Relaxed structures from a DFT study of interstitial Cl in As2Se3 (P21/c)

They can include metastable forms and reference structures, such as a clean host or a free molecule. Learned potentials proposed many of the starting structures, and made any amorphous part.

A periodic cell (As24ClSe36, charge +3), relaxed in r2SCAN+rVV10:
61
Lattice="0 9.9959 0 0.1042 0 12.0943 12.9675 0 0.0064" pbc="T T T"
As 8.171 6.709 0.149
As 3.692 6.767 0.148
As 12.515 6.751 0.307
Se 4.434 8.831 1.116
Se 8.823 8.776 1.143
Se 0.12 8.856 1.278
Se 2 2.134 1.454
Se 6.263 2.111 1.492
Se 10.51 2.074 1.484
Se 6.575 5.9 1.818
Se 10.913 5.892 1.916
Se 2.282 5.989 1.93
As 6.01 8.039 2.791
As 10.351 8.032 2.851
As 1.745 8.139 2.916
As 8.947 2.934 3.115
As 4.8 3.129 3.197
As 0.644 3.159 3.185
Se 8.442 0.796 4.046
Se 4.17 0.961 4.075
Se 12.958 1.025 4.152
Se 4.629 7.048 4.543
Se 0.352 7.133 4.631
Se 8.91 7.056 4.596
Se 10.725 3.745 4.861
Se 6.375 3.756 4.923
Se 2.154 3.899 4.901
As 6.794 1.539 5.712
As 2.754 1.795 5.882
As 11.608 1.714 5.999
As 10.296 8.341 6.114
As 6.035 8.23 6.164
As 1.83 8.31 6.186
Se 9.313 4.311 6.688
Cl 11.243 6.569 7.15
Se 6.463 6.182 7.327
Se 2.447 6.255 7.251
Se 8.475 2.249 7.38
Se 4.199 2.994 7.495
Se 12.916 3.014 7.574
Se 8.846 8.993 7.931
Se 4.544 9.193 7.878
Se 0.403 9.255 7.962
As 8.19 6.89 8.9
As 3.997 7.079 8.902
As 2.784 2.046 9.214
As 11.462 2.018 9.3
As 0.257 7.287 9.295
As 6.721 1.809 9.505
Se 6.502 4.109 10.197
Se 2.26 4.158 10.243
Se 10.787 4.123 10.258
Se 6.876 7.934 10.636
Se 2.413 8.18 10.598
Se 11.416 8.053 10.688
Se 4.481 1.289 10.893
Se 8.509 1.181 10.977
Se 13 1.291 11.003
As 9.23 3.293 11.918
As 0.7 3.369 11.952
As 5.006 3.401 12.002

A periodic cell (As24ClSe36, charge +2, atomic moments summing to 0.6 μB), relaxed in r2SCAN+rVV10 with forces of up to 0.12 eV/Å left:
61
Lattice="0 9.9959 0 0.1042 0 12.0943 12.9675 0 0.0064" pbc="T T T"
As 3.73 6.706 0.185
As 8.199 6.752 0.185
As 12.577 6.763 0.309
Se 4.448 8.796 1.131
Se 8.846 8.841 1.166
Se 0.21 8.862 1.277
Se 1.973 2.038 1.392
Se 10.525 2.138 1.433
Se 6.186 2.069 1.505
Se 6.654 5.9 1.871
Se 10.943 5.96 1.909
Se 2.296 5.922 1.95
As 6.032 8.035 2.813
As 10.425 8.123 2.84
As 1.803 8.088 2.932
As 4.673 3.003 3.183
As 0.531 3.05 3.151
As 9.221 3.172 3.193
Se 4.035 0.856 4.1
Se 8.653 1.026 4.124
Se 12.895 0.945 4.192
Se 4.665 6.997 4.554
Se 9.025 7.154 4.631
Se 11.107 3.945 4.687
Se 0.383 7.131 4.66
Se 6.21 3.713 4.885
Se 2.043 3.831 4.878
As 6.872 1.569 5.709
As 2.654 1.742 5.89
As 11.488 1.888 5.926
As 6.075 8.169 6.179
As 1.901 8.278 6.204
As 10.409 8.381 6.207
Se 9.091 4.447 6.384
Cl 11.299 6.586 7.244
Se 2.516 6.208 7.251
Se 6.46 6.116 7.375
Se 8.34 2.525 7.451
Se 4.143 2.92 7.48
Se 12.84 3.081 7.565
Se 8.845 8.983 7.946
Se 4.583 9.126 7.893
Se 0.479 9.235 7.967
As 8.221 6.864 8.923
As 4.083 6.997 8.919
As 2.694 2.01 9.213
As 11.398 2.022 9.246
As 0.309 7.256 9.283
As 6.701 1.846 9.485
Se 2.21 4.134 10.235
Se 10.703 4.125 10.186
Se 6.381 4.088 10.254
Se 6.895 7.934 10.648
Se 2.456 8.103 10.612
Se 11.462 8.028 10.684
Se 4.32 1.227 10.904
Se 8.507 1.198 10.95
Se 12.925 1.272 10.957
As 0.666 3.323 11.949
As 9.188 3.306 11.904
As 4.862 3.29 12.034

A periodic cell (As24ClSe36, charge +3), relaxed in r2SCAN+rVV10 with forces of up to 0.15 eV/Å left:
61
Lattice="0 9.9959 0 0.1042 0 12.0943 12.9675 0 0.0064" pbc="T T T"
As 3.997 6.739 0.187
As 12.471 6.687 0.187
As 8.336 6.713 0.267
Se 0.222 8.784 1.11
Se 4.676 8.835 1.138
Se 8.916 8.831 1.234
Se 6.14 2.127 1.423
Se 10.502 2.053 1.416
Se 1.83 2.037 1.487
Se 2.44 5.913 1.866
Se 6.733 5.92 1.904
Se 11.021 5.922 1.942
As 1.808 8.048 2.799
As 6.287 8.116 2.779
As 10.516 8.091 2.909
As 0.275 2.971 3.145
As 4.708 3.068 3.118
As 9.142 3.101 3.139
Se 12.66 0.827 4.1
Se 4.183 0.938 4.086
Se 8.456 1.001 4.149
Se 0.438 7.009 4.542
Se 9.102 7.13 4.635
Se 4.827 7.226 4.622
Se 1.774 3.725 4.849
Se 6.458 3.89 4.761
Se 10.657 3.819 4.87
As 2.513 1.626 5.73
As 11.255 1.719 5.866
As 7.045 1.82 5.931
Se 4.522 4.767 6.207
As 1.873 8.135 6.163
As 10.609 8.274 6.192
As 6.247 8.37 6.225
Se 11.206 6.185 7.214
Cl 7.07 6.503 7.232
Se 4.01 2.721 7.366
Se 2.347 6.073 7.395
Se 12.725 2.915 7.457
Se 8.418 3.029 7.535
Se 4.665 9.014 7.938
Se 0.4 9.061 7.887
Se 9.189 9.225 7.963
As 12.708 6.971 8.923
As 4.068 6.917 8.966
As 7.007 1.971 9.241
As 11.321 1.99 9.199
As 8.964 7.219 9.219
As 2.333 1.886 9.434
Se 6.33 4.09 10.159
Se 10.822 4.106 10.228
Se 2.036 4.123 10.255
Se 11.179 8.051 10.603
Se 2.672 7.918 10.653
Se 7.197 7.989 10.653
Se 0.095 1.202 10.805
Se 4.083 1.191 10.928
Se 8.552 1.237 10.944
As 4.81 3.296 11.878
As 9.232 3.312 11.906
As 0.546 3.275 12.007

A periodic cell (As24ClSe36, charge +1), relaxed in r2SCAN+rVV10 with forces of up to 0.11 eV/Å left:
61
Lattice="0 9.9959 0 0.1042 0 12.0943 12.9675 0 0.0064" pbc="T T T"
As 3.625 6.634 0.134
As 12.422 6.797 0.133
Se 4.181 8.779 1.085
Se 0.08 8.861 1.166
Se 8.774 8.9 1.393
Se 6.157 1.763 1.479
Se 1.836 1.999 1.487
Se 10.532 2.05 1.514
Se 2.036 5.878 1.836
Cl 5.611 5.168 1.853
Se 10.904 5.948 1.865
Se 7.282 6.921 2.026
As 1.61 8.018 2.856
As 10.597 8.047 2.979
As 5.632 8.621 2.964
As 4.754 2.805 3.199
As 0.47 3.042 3.212
As 9.095 3.05 3.222
Se 8.593 0.94 4.272
Se 12.846 0.953 4.269
Se 4.14 0.769 4.368
Se 4.62 7.09 4.513
Se 0.197 7.021 4.593
Se 9.096 7.144 4.646
Se 6.301 3.74 4.83
Se 2.111 3.829 4.824
Se 10.658 3.88 4.88
As 2.603 1.815 5.991
As 7.014 1.773 5.961
As 11.329 1.858 5.962
As 1.643 8.236 6.197
As 5.975 8.27 6.185
As 10.453 8.367 6.265
Se 6.681 6.189 7.136
Se 2.26 6.153 7.206
Se 10.999 6.253 7.258
Se 4.078 2.99 7.546
Se 8.387 3.044 7.548
Se 12.734 3.09 7.555
Se 4.429 9.047 7.894
Se 0.203 9.122 7.941
Se 8.814 9.154 7.876
As 8.243 6.998 8.775
As 3.839 6.916 8.878
As 12.56 6.992 8.935
As 2.678 1.953 9.252
As 7.03 1.969 9.273
As 11.318 2.056 9.252
Se 6.421 4.037 10.33
Se 2.149 4.066 10.292
Se 10.717 4.144 10.303
Se 6.821 8.06 10.502
Se 2.429 7.925 10.581
Se 11.134 8.072 10.625
Se 4.266 1.064 10.834
Se 8.64 1.197 10.932
Se 12.866 1.226 10.916
As 8.43 7.029 11.919
As 4.891 3.057 11.985
As 9.204 3.248 12.011
As 0.578 3.255 11.972

A periodic cell (As48ClSe72, charge +2, atomic moments summing to 0.7 μB), relaxed in r2SCAN+rVV10:
121
Lattice="0.1042 9.9959 12.0943 -0.1042 9.9959 -12.0943 -12.9675 9.9959 -0.0064" pbc="T T T"
Se -2.477 12.041 -10.649
Se -6.574 15.888 -10.231
As -11.356 18.023 -9.17
As -3.882 13.003 -8.911
Se -4.491 10.819 -8.08
Se -0.105 10.879 -7.935
Se -12.792 17.001 -7.48
Se -8.514 17.061 -7.504
Se -2.179 13.746 -7.292
Se -6.641 13.656 -7.173
As -6.229 11.407 -6.487
As -1.564 11.705 -6.178
As -10.323 21.761 -6.178
As -2.762 8.178 -5.913
As -11.412 18.251 -5.884
As -7.186 18.423 -5.939
Se -4.168 14.272 -5.011
Se -2.114 6.131 -4.861
Se -6.498 16.36 -4.92
Cl -1.967 16.498 -4.918
Se -10.727 16.209 -4.838
Se -4.646 12.083 -4.658
Se -8.901 12.911 -4.625
Se -0.239 12.988 -4.571
Se -8.942 23.004 -4.574
Se -12.949 19.058 -4.172
Se -4.178 19.142 -4.23
Se -8.676 19.193 -4.18
Se -4.271 8.941 -4.147
As -4.89 6.832 -3.165
As -0.553 6.931 -3.189
As -9.167 17.042 -3.19
As -4.881 17.043 -3.247
As -10.348 11.998 -2.886
As -12.817 27.21 -2.876
As -1.642 11.994 -2.827
As -10.357 21.991 -2.85
As -6.043 21.986 -2.833
As -6.29 11.726 -2.619
Se -6.584 14.018 -1.954
Se -2.293 4.093 -1.854
Se -10.888 14.12 -1.893
Se -2.247 14.073 -1.773
Se -10.966 24.099 -1.831
Se -6.257 7.926 -1.452
Se -1.97 7.917 -1.455
Se -10.595 17.992 -1.452
Se -6.226 18.022 -1.489
Se -1.632 18.013 -1.471
Se -0.099 1.227 -1.157
Se -8.743 11.231 -1.181
Se -0.088 11.17 -1.178
Se -8.783 21.21 -1.181
Se -4.47 21.2 -1.167
Se -4.507 11.115 -1.124
As -12.395 13.286 -0.157
As -3.804 3.265 -0.135
As -3.812 13.205 -0.123
As -8.084 13.315 -0.132
As -12.467 23.219 -0.098
As -8.163 23.257 -0.12
As -0.545 6.714 0.135
As -4.815 16.742 0.069
As -9.165 16.763 0.104
As -4.89 6.697 0.171
As -0.454 16.676 0.246
As -9.259 26.676 0.152
Se -8.628 8.78 1.135
Se -4.148 18.776 1.133
Se -4.237 8.753 1.209
Se -12.893 18.776 1.176
Se -8.475 18.808 1.151
Se -12.829 28.76 1.242
Se -10.983 12.03 1.416
Se -6.733 12.041 1.468
Se -2.434 11.957 1.474
Se -11.051 21.999 1.498
Se -6.764 22.036 1.482
Se -10.642 15.908 1.843
Se -6.307 15.892 1.795
Se -2.065 15.854 1.848
Se -2.049 5.858 1.87
Se -10.693 25.88 1.915
As -7.035 8.033 2.821
As -2.635 7.982 2.842
As -11.263 18.032 2.804
As -6.899 18.015 2.797
As -2.632 17.979 2.848
As -12.394 13.014 3.166
As -3.829 12.98 3.207
As -8.12 13.071 3.211
As -12.488 23.003 3.209
As -8.166 23.031 3.212
Se -8.909 20.887 4.074
Se -8.705 10.94 4.184
Se -4.426 10.878 4.229
Se -0.106 10.889 4.216
Se -8.307 16.988 4.521
Se -4.082 7.04 4.599
Se -12.61 17.026 4.566
Se -4.051 16.959 4.565
Se -10.86 13.817 4.851
Se -6.522 13.829 4.856
Se -2.252 13.79 4.86
Se -10.932 23.803 4.892
As -5.927 11.776 5.941
As -1.607 11.756 5.939
As -10.292 21.725 5.892
As -2.663 8.316 6.088
As -11.149 18.239 6.101
As -6.901 18.163 6.148
Se -10.528 16.187 7.187
Se -6.435 16.107 7.289
Se -4.517 12.99 7.538
Se -0.197 12.982 7.534
Se -8.429 19.116 7.844
Se -12.585 19.17 7.881
As -8.966 16.998 8.849
As -1.589 11.967 9.268
Se -6.527 14.106 10.264
Se -10.535 18.073 10.562

A periodic cell (As48ClSe72, charge +3), relaxed in r2SCAN+rVV10:
121
Lattice="0.1042 9.9959 12.0943 -0.1042 9.9959 -12.0943 -12.9675 9.9959 -0.0064" pbc="T T T"
Se -2.582 12.029 -10.601
Se -6.554 15.886 -10.246
As -11.33 18.017 -9.153
As -4.107 12.923 -8.963
Se -4.679 10.783 -8.067
Se -0.132 10.915 -7.937
Se -12.784 17.012 -7.473
Se -8.491 16.998 -7.504
Se -2.318 13.666 -7.271
Se -6.805 13.702 -7.197
As -6.323 11.507 -6.397
As -10.292 21.725 -6.152
As -1.521 11.599 -6.107
As -2.771 8.195 -5.896
As -11.395 18.24 -5.872
As -7.115 18.266 -5.918
Se -3.847 14.3 -5.532
Se -2.094 6.153 -4.854
Cl -1.857 16.554 -4.917
Se -10.735 16.194 -4.833
Se -6.505 16.218 -4.823
Se -4.646 12.267 -4.739
Se -0.248 12.943 -4.557
Se -8.964 12.954 -4.619
Se -8.916 22.974 -4.561
Se -4.284 8.999 -4.156
Se -12.927 19.078 -4.165
Se -8.598 19.116 -4.183
Se -4.197 19.073 -4.196
As -4.879 6.886 -3.163
As -0.548 6.956 -3.173
As -9.185 17.004 -3.163
As -4.852 16.966 -3.213
As -10.356 12.002 -2.878
As -6.029 21.956 -2.854
As -1.68 11.947 -2.817
As -10.341 21.969 -2.845
As -12.804 27.24 -2.843
As -6.417 11.836 -2.581
Se -10.887 14.105 -1.851
Se -6.658 14.118 -1.855
Se -2.346 14.05 -1.854
Se -10.95 24.091 -1.853
Se -2.284 4.088 -1.842
Se -6.199 17.965 -1.473
Se -6.258 7.942 -1.443
Se -1.97 7.944 -1.446
Se -10.602 18.007 -1.446
Se -1.626 18.023 -1.43
Se -0.117 11.18 -1.161
Se -8.634 11.252 -1.21
Se -8.78 21.201 -1.169
Se -4.473 21.188 -1.162
Se -0.14 1.221 -1.115
Se -4.634 11.145 -1.13
As -3.844 3.275 -0.162
As -8.139 23.268 -0.158
As -3.86 13.221 -0.138
As -12.429 13.288 -0.143
As -12.46 23.238 -0.128
As -8.116 13.342 -0.036
As -0.55 6.733 0.147
As -4.799 16.711 0.115
As -9.192 16.763 0.121
As -4.869 6.722 0.17
As -9.249 26.684 0.166
As -0.441 16.694 0.278
Se -8.599 8.784 1.149
Se -4.135 18.764 1.139
Se -4.217 8.778 1.207
Se -12.904 18.791 1.189
Se -8.475 18.798 1.154
Se -12.786 28.777 1.255
Se -10.996 12.044 1.436
Se -2.441 11.995 1.438
Se -6.731 12.049 1.498
Se -11.066 22.007 1.468
Se -6.763 22.035 1.468
Se -6.319 15.873 1.824
Se -2.069 5.87 1.873
Se -10.686 15.929 1.856
Se -2.041 15.874 1.889
Se -10.68 25.877 1.926
As -7.019 8.014 2.836
As -2.602 8.011 2.831
As -6.906 18.003 2.811
As -11.275 18.056 2.824
As -2.631 17.996 2.875
As -3.816 12.998 3.203
As -12.337 13.052 3.191
As -12.491 23.019 3.187
As -8.252 23.028 3.152
As -8.119 13.057 3.255
Se -8.879 20.879 4.079
Se -8.697 10.912 4.198
Se -4.391 10.88 4.206
Se -0.081 10.903 4.202
Se -8.317 17.003 4.542
Se -4.033 7.069 4.607
Se -12.619 17.05 4.59
Se -4.054 16.973 4.583
Se -10.834 13.798 4.901
Se -6.527 13.8 4.9
Se -2.239 13.795 4.864
Se -10.931 23.81 4.875
As -5.892 11.735 5.935
As -1.586 11.758 5.929
As -10.313 21.729 5.871
As -2.64 8.356 6.11
As -11.148 18.259 6.131
As -6.908 18.191 6.161
Se -10.526 16.206 7.209
Se -6.411 16.142 7.287
Se -4.493 12.96 7.53
Se -0.184 12.975 7.545
Se -8.437 19.134 7.865
Se -12.56 19.211 7.921
As -8.965 17.013 8.871
As -1.594 11.961 9.27
Se -6.496 14.089 10.23
Se -10.528 18.088 10.583

A periodic cell (As48ClSe72, charge +2, atomic moments summing to 0.7 μB), relaxed in r2SCAN+rVV10:
121
Lattice="0.1042 9.9959 12.0943 -0.1042 9.9959 -12.0943 -12.9675 9.9959 -0.0064" pbc="T T T"
Se -2.485 12.039 -10.634
Se -6.589 15.895 -10.236
As -11.347 18.023 -9.164
As -3.878 13.022 -8.902
Se -4.47 10.846 -8.043
Se -0.101 10.899 -7.928
Se -12.792 17.002 -7.487
Se -8.518 17.049 -7.511
Se -2.168 13.781 -7.29
Se -6.684 13.657 -7.176
As -6.236 11.43 -6.477
As -1.553 11.732 -6.176
As -10.328 21.763 -6.183
As -2.761 8.178 -5.9
As -11.415 18.244 -5.88
As -7.193 18.395 -5.936
Se -4.119 14.28 -5.074
Se -2.087 6.131 -4.862
Se -6.504 16.334 -4.929
Cl -1.932 16.48 -4.925
Se -10.728 16.199 -4.848
Se -4.651 12.11 -4.661
Se -8.905 12.912 -4.621
Se -0.229 13.002 -4.563
Se -8.943 22.998 -4.573
Se -12.948 19.061 -4.168
Se -4.17 19.109 -4.231
Se -8.683 19.178 -4.182
Se -4.279 8.94 -4.145
As -4.884 17.013 -3.257
As -4.891 6.828 -3.16
As -0.545 6.937 -3.174
As -9.182 17.034 -3.186
As -10.353 11.992 -2.89
As -10.362 21.989 -2.855
As -12.82 27.211 -2.87
As -1.644 11.995 -2.832
As -6.043 21.976 -2.84
As -6.288 11.723 -2.617
Se -6.586 14.01 -1.941
Se -10.878 14.112 -1.882
Se -2.281 4.086 -1.848
Se -2.253 14.073 -1.781
Se -10.96 24.096 -1.826
Se -10.608 18.002 -1.453
Se -6.227 18.002 -1.497
Se -1.627 18.01 -1.451
Se -6.252 7.923 -1.449
Se -1.97 7.926 -1.45
Se -8.76 11.215 -1.186
Se -0.102 11.168 -1.172
Se -8.806 21.203 -1.174
Se -4.475 21.192 -1.167
Se -0.113 1.222 -1.145
Se -4.51 11.114 -1.116
As -12.392 13.281 -0.154
As -3.804 3.256 -0.138
As -3.807 13.205 -0.127
As -8.101 13.296 -0.136
As -12.463 23.21 -0.104
As -8.167 23.252 -0.127
As -0.543 6.725 0.142
As -4.809 16.744 0.072
As -9.181 16.766 0.107
As -4.886 6.701 0.182
As -9.256 26.681 0.153
As -0.446 16.681 0.259
Se -8.619 8.79 1.124
Se -4.131 18.78 1.128
Se -4.218 8.759 1.204
Se -12.89 18.785 1.177
Se -8.485 18.808 1.15
Se -12.801 28.766 1.234
Se -10.975 12.03 1.422
Se -6.741 12.029 1.457
Se -2.417 11.962 1.47
Se -11.053 21.986 1.489
Se -6.763 22.044 1.478
Se -10.671 15.915 1.835
Se -6.311 15.902 1.796
Se -2.056 5.865 1.868
Se -2.057 15.863 1.861
Se -10.687 25.883 1.918
As -7.042 8.038 2.823
As -2.627 7.99 2.845
As -11.272 18.038 2.81
As -6.904 18.023 2.802
As -2.629 17.987 2.857
As -12.386 13.027 3.157
As -3.823 12.978 3.196
As -8.128 13.062 3.198
As -12.48 23.006 3.198
As -8.187 23.043 3.19
Se -8.906 20.896 4.067
Se -8.711 10.936 4.179
Se -4.413 10.877 4.221
Se -0.093 10.894 4.21
Se -8.311 17 4.523
Se -4.071 7.046 4.593
Se -12.62 17.025 4.572
Se -4.054 16.969 4.569
Se -10.868 13.822 4.859
Se -6.538 13.822 4.852
Se -2.259 13.79 4.861
Se -10.939 23.81 4.89
As -5.924 11.772 5.929
As -1.6 11.758 5.929
As -10.292 21.732 5.884
As -2.642 8.302 6.092
As -11.15 18.234 6.112
As -6.908 18.164 6.161
Se -10.528 16.18 7.194
Se -6.427 16.105 7.286
Se -4.521 12.986 7.534
Se -0.194 12.975 7.53
Se -8.443 19.109 7.852
Se -12.588 19.175 7.886
As -8.972 16.989 8.858
As -1.586 11.963 9.264
Se -6.524 14.095 10.263
Se -10.548 18.067 10.557

A periodic cell (As48ClSe72, charge +3), relaxed in r2SCAN+rVV10:
121
Lattice="0.1042 9.9959 12.0943 -0.1042 9.9959 -12.0943 -12.9675 9.9959 -0.0064" pbc="T T T"
Se -2.61 12.006 -10.643
Se -6.366 15.9 -10.18
As -11.252 18.031 -9.284
As -4.008 13.021 -8.908
Se -0.399 10.805 -7.989
Se -4.578 10.897 -7.916
Se -12.648 17.02 -7.547
Se -8.373 17.049 -7.518
Se -6.709 13.8 -7.221
Se -2.418 13.783 -7.234
As -10.571 21.613 -6.352
As -1.821 11.696 -6.224
As -6.06 11.751 -6.173
As -2.511 8.268 -5.953
As -11.25 18.235 -5.934
As -6.978 18.267 -5.908
Se -1.898 6.202 -4.891
Se -6.333 16.199 -4.889
Se -2.01 16.185 -4.866
Se -10.704 16.188 -4.828
Se -9.038 22.692 -4.733
Se -8.959 12.933 -4.568
Se -0.365 12.935 -4.636
Se -4.643 12.964 -4.565
Se -12.781 19.141 -4.215
Se -8.492 19.085 -4.177
Se -4.15 19.088 -4.156
Se -3.905 9.202 -4.141
As -0.331 7.01 -3.226
As -0.467 16.941 -3.174
As -9.067 16.961 -3.195
As -4.76 16.951 -3.213
As -1.731 11.99 -2.87
As -4.072 7.209 -2.849
As -10.384 11.942 -2.849
As -6.057 11.964 -2.832
As -6.086 21.949 -2.843
As -10.751 21.91 -2.628
Se -2.365 4.093 -1.861
Se -10.972 14.07 -1.878
Se -6.643 14.096 -1.877
Se -2.269 14.093 -1.856
Se -11.046 24.148 -1.807
Se -1.877 8.072 -1.496
Se -6.169 17.939 -1.475
Se -1.849 17.978 -1.462
Se -5.863 7.994 -1.44
Se -10.469 17.947 -1.449
Se -0.197 1.186 -1.183
Se -8.806 11.188 -1.169
Se -12.947 21.236 -1.238
Se -8.997 21.168 -1.159
Se -4.516 21.187 -1.183
Se -4.488 11.208 -1.138
As -12.494 13.239 -0.168
As -8.186 13.275 -0.181
As -3.886 3.258 -0.141
As -3.804 13.269 -0.142
As -8.251 23.242 -0.143
As -12.496 23.306 -0.014
As -9.053 16.735 0.144
As -4.75 16.711 0.098
As -0.443 16.734 0.127
As -0.507 6.662 0.168
As -9.016 26.72 0.155
As -4.669 6.688 0.283
Se -12.815 18.755 1.14
Se -12.717 28.786 1.132
Se -8.377 8.804 1.153
Se -4.032 8.791 1.235
Se -8.397 18.798 1.196
Se -4.155 18.782 1.163
Se -2.395 12.006 1.442
Se -6.815 22.039 1.434
Se -11.125 12.005 1.452
Se -6.787 12.066 1.458
Se -11.088 22.037 1.519
Se -10.594 15.894 1.843
Se -6.251 15.883 1.848
Se -1.931 5.884 1.944
Se -1.94 15.912 1.86
Se -10.54 25.892 1.859
As -11.217 18.009 2.81
As -2.525 18.045 2.814
As -6.72 18.052 2.764
As -6.837 8.05 2.866
As -2.477 8.038 2.929
As -12.677 12.933 3.111
As -8.241 13.026 3.119
As -3.745 13.044 3.186
As -8.195 23.02 3.21
As -12.495 23.033 3.269
Se -8.819 10.91 4.086
Se -0.118 10.89 4.202
Se -4.484 10.951 4.166
Se -8.758 20.885 4.181
Se -3.943 7.05 4.612
Se -12.583 16.982 4.567
Se -3.88 17.061 4.584
Se -8.162 17.177 4.622
Se -11.159 13.711 4.811
Se -6.489 13.824 4.751
Se -2.233 13.788 4.898
Se -10.906 23.777 4.921
As -1.604 11.717 5.943
As -5.918 11.756 5.943
As -10.248 21.703 5.929
As -2.547 8.264 6.213
Se -8.422 14.723 6.204
As -11.159 18.162 6.159
As -6.713 18.331 6.197
Cl -5.899 16.483 7.224
Se -10.598 16.105 7.363
Se -0.211 12.943 7.536
Se -4.575 12.995 7.536
Se -12.598 19.025 7.914
Se -8.259 19.023 7.926
As -8.904 16.934 8.946
As -1.66 11.966 9.247
Se -6.651 14.056 10.209
Se -10.301 17.951 10.62

A periodic cell (As24ClSe36, charge +3), relaxed in HSE06 with forces of up to 0.15 eV/Å left:
61
Lattice="0 9.9959 0 0.1042 0 12.0943 12.9675 0 0.0064" pbc="T T T"
As 3.682 6.763 0.149
As 8.162 6.714 0.159
As 12.54 6.759 0.32
Se 4.411 8.82 1.113
Se 8.809 8.774 1.149
Se 0.147 8.848 1.279
Se 6.255 2.14 1.499
Se 10.478 2.103 1.485
Se 1.987 2.155 1.47
Se 6.555 5.929 1.802
Se 10.916 5.924 1.899
Se 2.281 6.012 1.937
As 5.986 8.048 2.778
As 10.351 8.047 2.839
As 1.756 8.146 2.922
As 8.964 2.963 3.141
As 4.796 3.132 3.202
As 0.655 3.177 3.2
Se 8.428 0.83 4.03
Se 4.155 0.975 4.058
Se 12.964 1.055 4.16
Se 4.634 7.076 4.544
Se 8.928 7.096 4.59
Se 0.38 7.159 4.641
Se 6.362 3.732 4.925
Se 10.72 3.715 4.865
Se 2.163 3.889 4.911
As 6.803 1.535 5.697
As 2.757 1.787 5.866
As 11.596 1.709 5.999
As 10.3 8.334 6.128
As 6.023 8.237 6.17
As 1.85 8.308 6.195
Se 9.299 4.291 6.654
Se 2.465 6.263 7.248
Cl 11.235 6.582 7.161
Se 6.466 6.201 7.322
Se 8.466 2.253 7.352
Se 4.187 2.959 7.482
Se 12.886 2.988 7.576
Se 8.836 8.972 7.922
Se 4.531 9.178 7.87
Se 0.435 9.218 7.974
As 8.17 6.883 8.895
As 3.987 7.081 8.903
As 2.813 2.015 9.22
As 11.464 1.998 9.305
As 0.278 7.259 9.293
As 6.713 1.829 9.506
Se 2.271 4.106 10.248
Se 6.492 4.108 10.215
Se 10.777 4.082 10.265
Se 6.885 7.922 10.637
Se 2.416 8.133 10.586
Se 11.479 8.056 10.702
Se 4.51 1.297 10.887
Se 8.479 1.199 10.983
Se 13.008 1.287 10.997
As 9.214 3.288 11.919
As 0.704 3.355 11.947
As 5.005 3.395 12.003

A periodic cell (As24ClSe36, charge +2, net moment 1 μB), relaxed in HSE06:
61
Lattice="0 9.9959 0 0.1042 0 12.0943 12.9675 0 0.0064" pbc="T T T"
As 3.718 6.711 0.17
As 8.197 6.76 0.183
As 12.59 6.758 0.321
Se 4.424 8.785 1.128
Se 8.832 8.826 1.181
Se 0.222 8.842 1.278
Se 1.97 2.061 1.399
Se 10.512 2.166 1.445
Se 6.161 2.089 1.498
Se 6.626 5.947 1.841
Se 2.304 5.964 1.949
Se 10.944 5.985 1.904
As 6.007 8.053 2.803
As 10.413 8.12 2.845
As 1.808 8.107 2.934
As 4.675 3.022 3.182
As 0.558 3.062 3.153
As 9.223 3.181 3.212
Se 4.031 0.892 4.09
Se 8.655 1.048 4.133
Se 12.903 0.979 4.192
Se 4.667 7.034 4.555
Se 9.031 7.16 4.625
Se 11.086 3.933 4.686
Se 0.409 7.149 4.659
Se 6.22 3.707 4.877
Se 2.058 3.823 4.881
As 6.864 1.573 5.68
As 2.657 1.746 5.885
As 11.487 1.895 5.916
As 6.06 8.188 6.187
As 1.907 8.277 6.21
As 10.391 8.356 6.21
Se 9.098 4.396 6.417
Se 2.513 6.213 7.244
Cl 11.293 6.587 7.233
Se 8.314 2.476 7.44
Se 6.465 6.142 7.355
Se 4.134 2.896 7.479
Se 12.841 3.028 7.571
Se 8.843 8.95 7.944
Se 4.568 9.122 7.887
Se 0.515 9.205 7.99
As 8.197 6.847 8.907
As 4.05 7.013 8.906
As 2.714 2 9.225
As 11.409 2.01 9.26
As 0.326 7.23 9.282
As 6.704 1.853 9.491
Se 2.212 4.111 10.236
Se 10.718 4.091 10.219
Se 6.377 4.076 10.26
Se 6.906 7.914 10.64
Se 2.457 8.079 10.599
Se 11.524 8.027 10.694
Se 4.329 1.243 10.907
Se 8.488 1.205 10.958
Se 12.937 1.272 10.959
As 0.676 3.315 11.943
As 9.186 3.293 11.906
As 4.863 3.299 12.022

A periodic cell (As24ClSe36, charge +3), relaxed in DD-RSH-CAM:
61
Lattice="0 9.9959 0 0.1042 0 12.0943 12.9675 0 0.0064" pbc="T T T"
As 8.159 6.721 0.158
As 3.683 6.759 0.152
As 12.544 6.762 0.323
Se 4.407 8.817 1.116
Se 8.814 8.774 1.151
Se 0.153 8.848 1.287
Se 6.247 2.135 1.49
Se 10.478 2.103 1.481
Se 1.984 2.151 1.465
Se 6.556 5.931 1.804
Se 10.917 5.934 1.899
Se 2.284 6.008 1.94
As 5.985 8.049 2.781
As 10.354 8.054 2.842
As 1.763 8.143 2.927
As 8.965 2.969 3.135
As 4.793 3.131 3.196
As 0.658 3.177 3.195
Se 8.424 0.836 4.024
Se 4.15 0.98 4.062
Se 12.962 1.056 4.153
Se 4.637 7.072 4.548
Se 8.935 7.099 4.589
Se 0.384 7.155 4.643
Se 6.349 3.734 4.924
Se 10.729 3.713 4.852
Se 2.163 3.881 4.912
As 6.805 1.538 5.699
As 2.75 1.78 5.872
As 11.599 1.703 5.996
As 10.305 8.334 6.135
As 6.029 8.239 6.17
As 1.854 8.303 6.198
Se 9.289 4.3 6.633
Cl 11.228 6.588 7.163
Se 6.468 6.202 7.323
Se 2.472 6.259 7.252
Se 8.469 2.256 7.354
Se 4.186 2.955 7.485
Se 12.876 2.985 7.579
Se 8.839 8.976 7.923
Se 4.536 9.174 7.873
Se 0.439 9.215 7.974
As 8.168 6.892 8.897
As 3.993 7.078 8.908
As 2.808 2.01 9.219
As 11.463 1.991 9.311
As 0.284 7.259 9.299
As 6.71 1.837 9.516
Se 2.272 4.108 10.239
Se 6.483 4.117 10.218
Se 10.772 4.076 10.264
Se 6.884 7.93 10.637
Se 2.419 8.142 10.585
Se 11.48 8.049 10.702
Se 4.516 1.295 10.877
Se 8.478 1.194 10.983
Se 13.002 1.281 11.003
As 9.208 3.287 11.917
As 0.709 3.351 11.937
As 4.995 3.396 12.002
